First-principles data

Q: What does SevenNet-0 (machine-learned potential) give for tetragonal Bi4Sc5S (space group I4/mmm)?
A: The lowest zone-centre optic mode frequency (negative when imaginary) is -99.92 cm⁻¹.

Experiment gives CF4 (C2/c) a volume of 13.32 Å³/atom (diffraction).
Task: estimate the HSE06+D3 result for CF4 (space group Cmc21).
Answer: volume per atom 14 Å3/atom

Task: estimate the DFT-PBEsol result for tetragonal Al5Pt2Ta (space group I4/mmm) (remark: without LO-TO splitting).
Answer: highest Γ-point phonon frequency 353 cm⁻¹

Task: estimate the PET-MAD-S 1.6 (machine-learned potential) result for Ag2Au2Sn (space group P3m1).
Answer: volume per atom 21 Å3/atom